Calculated properties

[r2SCAN+rVV10] niobium dioxide (NbO2) [P2_1/c, #14]: net moment = 0.00 μB per atom
[r2SCAN+U fit to orders, Monte Carlo] YCrO4 [I41/amd], transition: Curie: Curie temperature by the fit to orders = 42 K [experimental value: Curie temperature = 9.2 K (by magnetic susceptibility)]